Calculated properties

Ca1 Cu1 (space group Cmcm) by PBEsol -> resistivity at 300 K 8.7 μΩ cm
bct In, biaxially strained by +3% in the (100) plane by PBEsol -> resistivity at 300 K 10.6 μΩ cm [experiment: unstrained In (I4/mmm): resistivity = 8.37 μΩ cm (293 K, handbook value)]